Crystal	Symmetry	Method	Shear modulus [GPa]	Elastic modulus [GPa]	experimental value
Pt5ZnP	P4/mmm	r2SCAN	80	216	-
3C-SiC	F-43m	r2SCAN+rVV10	203	470	shear modulus = 192 GPa (zinc blende (3C, beta), quoted earlier experiment), Young's modulus = 414 GPa (polycrystal, chemically vapor-deposited)
Ru4AlGe3	R3	r2SCAN	97	251	-
Be1 Ga2 N4 Si1	I-4	r2SCAN	145	355	-
Pa3Al	I4/mmm	r2SCAN	56	142	-
Hg3 S4 Zn1	I-42m	r2SCAN+rVV10	17	47	-
Ag2 Ge1 Hg1 S1 Te3	Cm	r2SCAN+rVV10	12	32	-
SrY15Au16	Fm-3m	r2SCAN	32	87	-
As7 In24 Pd1 Se48	P1	r2SCAN+rVV10	10	27	-
Ge2 Hf2 Ta1	P4/mbm	r2SCAN	104	258	-
Cu2 Sc5	C2/c	r2SCAN	28	73	-
Ni3Bi2S2	I213	r2SCAN+rVV10	25	69	-
Ru5 Y1 Zr4	P4/mmm	r2SCAN	81	210	-
Ag1 Ca2 Mn2 O12 V3	I4<sub>1</sub>/acd	r2SCAN+U	43	114	-
Bi4 S3 Te3	R3m	r2SCAN+D4	18	45	-
Ag1 Al1 P2 S6	C2	r2SCAN+rVV10	20	51	-